Computed values

In experiments on unstrained SnCaO3 (Pnma), the optical gap is 4.44 eV (at an unstated temperature). Calculations on SnCaO3 (Pm-3m, cubic) (at the lattice parameters of CaTiO3) with HSE06 yield a computed band-gap energy of 5.0 eV.

Calculations on Nb3WS7Se (P3m1, trigonal) (ε_biax = +1% in the (0001) plane) with optB88-vdW yield a computed band-gap energy of 0.0 eV.

With TPSS, we obtain for Ni3Pt4Fe7 (Pm, monoclinic) a computed band-gap energy of 0.0 eV.

Calculations on ZrPbO3 (Pnma, orthorhombic) with r2SCAN yield a computed band-gap energy of 3.1 eV.